formula	symmetry	theory	result	expt.
orthorhombic Mo3P2	Pnma, no. 62	r²SCAN	interband ε2 at 3 eV 22; interband ε2 at 5 eV 12	-
tetragonal Sr2ZnIn4Ga3	P-4m2, no. 115	r²SCAN	interband ε2 at 3 eV 19; interband ε2 at 5 eV 4.2	-
hexagonal Ni5Te	P-62m, no. 189	r²SCAN	theoretical band-gap energy 0.00 eV	-
monoclinic CoSi	P21/c, no. 14	r²SCAN	rigidity modulus 134 GPa; Young's modulus of elasticity 339 GPa; Poisson coefficient 0.26; ρ 6.85 g cm⁻³; bulk modulus −V(∂P/∂V) 234 GPa; universal anisotropic index 0.25	CoSi (B20, P213): density 6.5 g/cm³; CoSi (P213): bulk modulus 207 GPa
orthorhombic NbO2F	Ima2, no. 46	r²SCAN	energy above the convex hull 37 meV atom⁻¹; energy of cohesion 6.31 eV atom⁻¹; ρ 3.99 g cm⁻³	NbO2F (cubic, Pm-3m): density 4 g/cm³ (298 K)
Cs3MnBr7	P4/mbm	r2SCAN+U+rVV10	E_f -1.46 eV atom⁻¹	-
La3Rh2Zn4	C2/m	r²SCAN	Bader volume averaged over La sites 22.7 Å³; Bader volume averaged over Rh sites 25.5 Å³; Bader volume averaged over Zn sites 20.0 Å³	-
Ba3Bi4O12	Im-3m	r²SCAN	mean Bader effective charge QB of Ba 1.61 e; mean Bader effective charge QB of Bi 2.44 e; mean Bader effective charge QB of O -1.22 e	-
cubic NbCo4Zn	F-43m, no. 216	r²SCAN	m(Nb) -0.53 Bohr magnetons; m(Co) 1.63 Bohr magnetons; m(Zn) -0.03 Bohr magnetons	-
monoclinic Fr2NpS3	C2/c, no. 15	r2SCAN+rVV10	volume 37.3 Å³/atom	-
monoclinic Ce2MgN2Se2	C2/m, no. 12	r²SCAN	volume 19.0 Å³/atom	-
rhombohedral Y4Ru2Rh	R-3m, no. 166	r²SCAN	R(450 nm) 43 %; R(550 nm) 50 %; R(633 nm) 56 %; R(650 nm) 57 %	-
tetragonal CuAu6Ga	I4/mmm, no. 139	r²SCAN	elastic constant C11 171 GPa; elastic constant C12 137 GPa; elastic constant C13 139 GPa; elastic constant C33 157 GPa; elastic constant C44 31.8 GPa; elastic constant C66 24.3 GPa	-
stibioclaudetite (SbAsO3)	-	GW (G0W0@r2SCAN)	theoretical direct band gap 5.40 eV; quasiparticle renormalization factor Z at the VBM 0.78; renormalisation factor Z at the conduction-band minimum 0.82; theoretical band gap in the presence of spin-orbit coupling 5.26 eV; theoretical direct band gap with SOC 5.36 eV	-
monoclinic Au6GaGe2	C2/m, no. 12	r²SCAN	colour parameter L* 88; CIE a* 0.00; b* value 5; chroma (C*ab) 5	-
Y2Ga3Si	Pmm2	r²SCAN	DOS at EF 0.30 per eV per atom	-
triclinic C15H16N2O3	P-1, no. 2	r2SCAN+rVV10	volume 8.9 Å³/atom	-
orthorhombic NbSnSb	Fmmm, no. 69	r²SCAN	elastic constant C44 85.5 GPa; elastic constant C55 66.2 GPa; elastic constant C66 76.2 GPa	-
tetragonal ordered Co3Ge0.5Si0.5	P4/mmm, no. 123	r²SCAN	colour parameter L* 82; CIE a* -10; b* value 14; chroma (C*ab) 17	-
tetragonal ScPd5Ge	P4/mmm, no. 123	r²SCAN	interband ε2 at 0.5 eV 1.4; interband ε2 at 0.75 eV 8.2; interband ε2 at 1 eV 22; interband ε2 at 1.25 eV 25; interband ε2 at 1.5 eV 27; interband ε2 at 2 eV 31	-
monoclinic C12H8CuN2O4	Cc, no. 9	r2SCAN+rVV10	elastic constant C11 19.9 GPa; elastic constant C12 22.1 GPa; elastic constant C13 17.7 GPa; elastic constant C22 67.2 GPa; elastic constant C23 45.7 GPa; elastic constant C33 39.4 GPa	-
cubic Co2Pt2O7	Fd-3m, no. 227	r2SCAN+U	E_f -0.85 eV atom⁻¹	-
C24H36N2NiO8	P1	r2SCAN+rVV10	Vzz(Ni) 5.96 ×10²¹ V/m²; Ni quadrupolar asymmetry parameter ηQ 0.21; magnitude of the Ni quadrupole coupling constant 23.4 MHz; max. NQR freq. (Ni) 11.8 MHz	-
triclinic C10H7ClN4	P-1, no. 2	r2SCAN+rVV10	Bader volume averaged over C sites 9.4 Å³; Bader volume averaged over H sites 6.8 Å³; Bader volume averaged over N sites 14.4 Å³; Bader volume averaged over Cl sites 31.0 Å³	-